Calculated properties

| formula | space group | system | method | remark | result | observed |
|---|---|---|---|---|---|---|
| Y<sub>4</sub>Te<sub>3</sub>S<sub>4</sub> | C2/m, monoclinic | [100]–[010] shear strain: +1.2% | r2SCAN | - | wavenumber of the lowest-lying optical phonon at the Brillouin zone centre (negative if imaginary) 14.22 cm-1; average ε<sub>∞</sub> 7.440; isotropically averaged refractive index n(λ → ∞) 2.728 | - |
| Mg<sub>3</sub>Hg<sub>2</sub>Te<sub>5</sub> | R3m, rhombohedral | - | HSEsol | without LO-TO splitting | highest-frequency Γ mode without LO–TO splitting 278 cm-1 | - |
| CuAg<sub>3</sub>Si<sub>2</sub>Se<sub>6</sub> | P1, triclinic | - | r2SCAN | - | calculated bandgap energy 0.88 eV | - |
| Sc<sub>3</sub>GaN<sub>4</sub> | Cmmm, orthorhombic | - | PBEsol | - | Hill shear modulus 136.0 GPa; Young's modulus E in the Hill approximation 335.8 GPa; ν<sub>VRH</sub> 0.235; polycrystalline P-wave velocity 8.855 km s⁻¹; aggregate shear-wave velocity V<sub>S</sub> 5.213 km s⁻¹ | - |
| As<sub>4</sub>SiS<sub>8</sub> | F-43m, cubic | - | PBEsol | without LO-TO splitting | highest-frequency Γ mode without LO–TO splitting 465 cm-1 | - |
| BaSrCdF<sub>6</sub> | Imm2, orthorhombic | - | r2SCAN | - | wavenumber of the lowest-lying optical phonon at the Brillouin zone centre (negative if imaginary) 76.04 cm-1; average ε<sub>∞</sub> 2.361; isotropically averaged refractive index n(λ → ∞) 1.537 | - |
| Ti<sub>2</sub>ZnPb | P4/mmm, tetragonal | in the Ti<sub>2</sub>ZnGa lattice | PBEsol | without LO-TO splitting | highest-frequency Γ mode without LO–TO splitting 353 cm-1 | - |
| A15 V<sub>3</sub>Ir | Pm-3n, cubic | +1.5% [001] uniaxial strain | HSE06 | - | volume 13.4 Å^3/atom | unstrained V3Ir (Pm-3n): volume 13.70 Å³/atom (diffraction) |
| stannite Cu<sub>2</sub>HgSiTe<sub>4</sub> | I-42m, tetragonal | +3% equibiaxial strain in (110) | HISS+SOC | - | volume 29.0 Å^3/atom | - |
| Mg2V2O7 | P-1 | -2% biaxial strain in the (010) plane | PBEsol | - | calculated E<sub>g</sub> (direct) 2.763 eV | - |
| Cu<sub>2</sub>ZnSiS<sub>2</sub>Se<sub>2</sub> | C2, monoclinic | - | PBEsol | without LO-TO splitting | highest-frequency Γ mode without LO–TO splitting 473 cm-1 | - |
| In<sub>2</sub>Al<sub>2</sub>P<sub>3</sub>N | Pmm2, orthorhombic | - | PBEsol | - | calculated bandgap energy 0.56 eV | - |
| AlIn<sub>3</sub>P<sub>2</sub>AsSb | P1, triclinic | - | GW (G0W0@HSE06) | - | calculated bandgap energy 1.38 eV | - |
| LaMn<sub>2</sub>Ga<sub>2</sub> | I4/mmm, tetragonal | - | PBEsol+DMFT | not the ground state | largest screened d-shell local moment in the paramagnetic phase 3.587 μB; maximum instantaneous local moment of a d shell 3.731 μB | - |
| AgAuSn<sub>4</sub>Bi<sub>6</sub> | P1, triclinic | - | N12 | doubtful: it includes the strain energy of another functional's geometry | energy of mixing ΔE<sub>mix</sub> (reference states: AgSn<sub>2</sub>Bi<sub>3</sub> and AuSn<sub>2</sub>Bi<sub>3</sub>, both in space group Cc) 0.212 meV per atom | - |
| PtNiSi<sub>2</sub> | Pmc2<sub>1</sub>, orthorhombic | in the CoNiSi<sub>2</sub> lattice | HSE06 | - | calculated bandgap energy 0.00 eV | - |
| BaCa<sub>2</sub>Mg | P4/mmm, tetragonal | - | vdW-DF-cx | - | volume 40.1 Å^3/atom | - |
| Ag<sub>2</sub>GaBSSe<sub>3</sub> | P1, triclinic | +2% equibiaxial strain in (001) | PBEsol+D3(BJ) | - | volume 19.9 Å^3/atom | - |
| Sr2GaAl | R3m | - | optB88-vdW | doubtful: differences from other cells or methods may come from unequal k-meshes, smearings or other settings | wavenumber of the lowest-lying optical phonon at the Brillouin zone centre (negative if imaginary) 70.04 cm-1 | - |
| BaAgAl3 | I4mm | on the lattice of BaAgGa3 | PBEsol | - | mean NN distance 2.775 Å; average first-shell bond length around the Al site 2.682 Å | - |
| Na<sub>4</sub>H<sub>2</sub>O<sub>2</sub>BrCl | Pm, monoclinic | - | HSE06 | - | calculated E<sub>g</sub> (direct) 5.024 eV | - |
| HfZrAg<sub>2</sub> | P4mm, tetragonal | - | PBEsol | without LO-TO splitting | highest-frequency Γ mode without LO–TO splitting 197 cm-1 | - |
| Cu₂CdGeSSe₃ | Cm | P = 2 GPa | PET-OMat-S (machine-learned potential) | - | wavenumber of the lowest-lying optical phonon at the Brillouin zone centre (negative if imaginary) 39.19 cm-1 | - |
| NaIn2I2Cl | C2/c | - | PBEsol | - | aggregate shear-wave velocity V<sub>S</sub> 1.258 km s⁻¹; θ<sub>D</sub> from the mean sound velocity 132.2 K | - |